Simulation summary

* rhombohedral Ca1 Ir3 Y1 Zn1 in R3m, rhombohedral: DFT-r2SCAN mass density 12.08 g cm⁻³, decomposition energy (negative if stable) 49 meV/atom, atomisation energy per atom 5.47 eV atom⁻¹, density of states at the Fermi energy 0.60 per eV per atom
* monoclinic Ba1 Bi2 O4 in C2/m, monoclinic: r2SCAN+rVV10 static εr 19.4
* NiNb2O6 in P21/c: r2SCAN+U, with HSE06's ε∞ highest zone-centre vibrational frequency including the LO shift 864 cm-1, zero-frequency birefringence 1.59
* rhombohedral Bi3 Te6 Y1 in R-3m, rhombohedral: DFT-HSE06 computed band gap 1.33 eV
* triclinic Co1 Fe2 P6 in P-1, triclinic: DFT-HSE06 computed minimum direct energy gap 1.53 eV
* tetragonal Ge1 Te2 in I-42d, tetragonal: DFT-r2SCAN volume 36.0 Å³/atom
* monoclinic Cs1 I2 Lu1 O3 Se1 in P21/m, monoclinic: DFT-HSE06 magnetic moment 0.00 μB/atom
* monoclinic Mg1 Mo1 O4 in C2/m, monoclinic: DFT-r2SCAN high-frequency dielectric constant ε∞ (r2SCAN) 2.43
* witherite (BaCO3) in Pnma, orthorhombic: DFT-HSE06 (remark: without LO-TO splitting) top zone-centre optical mode 1567 cm-1 [expt.: highest zone-centre phonon = 1520 cm⁻¹ (unpolarised Raman)]
* triclinic Mo1 S3 Se2 Sn1 Ta2 Te1 in P-1, triclinic: DFT-r2SCAN computed band gap 0.40 eV
* triclinic Al3 B2 Li5 Te10 in P1, triclinic: B3LYP (remark: without LO-TO splitting) top zone-centre optical mode 661 cm-1
* hexagonal Hf3 Sc1 in P63/mmc, hexagonal: DFT-r2SCAN rms electron velocity at the Fermi level 3.69 10⁵ m/s, plasma energy along the a direction 3.08 eV, ħω_p,b 3.08 eV, c-axis plasma frequency 3.31 eV